Calculated properties

| Compound | lab value | Method | V/N [Å3/atom] |
|---|---|---|---|
| α-nickel sulphide | volume = 13.60 Å³/atom (diffraction) | DFT (LDA) | 12.3 |
| rock-salt zinc monoxide | ZnO (P63mc): volume = 11.80 Å³/atom (diffraction) | WC | 9.7 |